[HSE06@PBE] trigonal SrGeMoO₆ (space group #149), ε_biax = -0.75% in the (112̄0) plane: calculated energy band gap = 3.67 eV
[HSE06@PBE] InGaSe2 (space group R3m), +3% biaxial strain in the (0001) plane (remark: doubtful: the step to a band edge, which was taken from another method's bands, may not hold here): calculated energy band gap = 0.00 eV
[r2SCANh] KLaHf2O6 (space group I-42m): calculated energy band gap = 5.44 eV
[PBE+D3(BJ)] Ca2Cd2O3S (space group P4/mmm): calculated energy band gap = 0.00 eV
[PBE] Li2TaNbO6 (space group R3), at 9 GPa: calculated energy band gap = 4.08 eV
[PBEsol+SOC] MgCu2-type SrAl2 (space group Fd-3m): calculated energy band gap = 0.00 eV
[r2SCAN] orthorhombic selenium tetrafluoride (space group #19): calculated energy band gap = 4.46 eV
[revTPSS] hexagonal TaCo₆GeSi (space group #174), magnetic ordering: ferromagnetic: calculated energy band gap = 0.00 eV
[WC] La2ScIn9 (space group P-3m1), +3% biaxial strain in the (0001) plane: calculated energy band gap = 0.00 eV
[PBE] germanium monosulfide, nanosheet (remark: doubtful: it relaxed to a cell whose proportions differ from the given one's by over 8%): calculated energy band gap = 1.73 eV
[HSE06@PBE] orthorhombic Cd₃Se₂Te (space group #36): calculated energy band gap = 1.03 eV
[PBE] GeSi7C8 (space group R3m): calculated energy band gap = 1.39 eV
[AM05] trigonal MoW₂HfN₄ (space group #156), shear strain of +1.5% between the [11̄00] and [112̄0] directions: calculated energy band gap = 0.00 eV
[LDA] cubic SnPtTh (space group #216): calculated energy band gap = 0.67 eV
[AM05] InAlS3 (space group P63/mmc), -0.5% uniaxial strain along [11-20] (remark: doubtful: the k-points may have missed a band edge, or a crossing of bands): calculated energy band gap = 1.14 eV
[SCAN] trigonal ZnHgTe₂ (space group #156), with the lattice vectors of CdZnTe₂ (remark: doubtful: so small a gap may close between the k-points): calculated energy band gap = 0.05 eV
[LDA+U] quartz-type germania: calculated energy band gap = 3.22 eV; vs measured: band gap 6.6 eV (hexagonal, quartz type)
[WC] orthorhombic strontium hafnate (space group #62): calculated energy band gap = 4.19 eV; vs measured: SrHfO3 (Pnma): band gap 6.1 eV (film, spectroscopic ellipsometry)
[PBE+rVV10L] WReS4, sheet, +1% uniaxial strain in its plane, at right angles to a shortest lattice vector: calculated energy band gap = 0.00 eV
[optB88-vdW] monoclinic Pb₂Ge₂Se₂TeS (space group #6), with the lattice vectors of Sn₂Ge₂Se₂TeS: calculated energy band gap = 0.53 eV
[PBEsol] cubic Co₄WNb (space group #216), uniaxial [001] strain of -1.5%: calculated energy band gap = 0.00 eV
[r2SCAN] monoclinic Hg₃Cd₅Te₈ (space group #6), Pm configuration, 33% heteroatomic pairs: calculated energy band gap = 0.39 eV
[LDA] monoclinic hafnia: calculated energy band gap = 3.86 eV; vs measured: band gap 5.9 eV
[LDA] trigonal PtGeSb₂Te₅ (space group #156), ε_biax = +1.5% in the (0001) plane: calculated energy band gap = 0.00 eV
[LDA] trigonal Bi₂Mg₂Ca (space group #164): calculated energy band gap = 0.44 eV
[PBEsol] cubic PtCu₂Ag (space group #216), at p = 6 GPa: calculated energy band gap = 0.00 eV
[HSE06@PBE] monoclinic Nb₂ZnCdS₇ (space group #5): calculated energy band gap = 1.64 eV
[HSE06] ZnCdI₄, nanosheet: calculated energy band gap = 3.23 eV
[HSEsol] trigonal Ti₂HfPb₃O₉ (space group #164), ε_biax = -3% in the (101̄0) plane: calculated energy band gap = 3.14 eV
[LAK] trigonal B₂NSb (space group #164): calculated energy band gap = 0.00 eV
[PBEsol] TiHfCN (space group Cm): calculated energy band gap = 0.00 eV
[PBE] HfZrTa2O8 (space group P-4m2), on the lattice of HfZrTi2O8: calculated energy band gap = 0.00 eV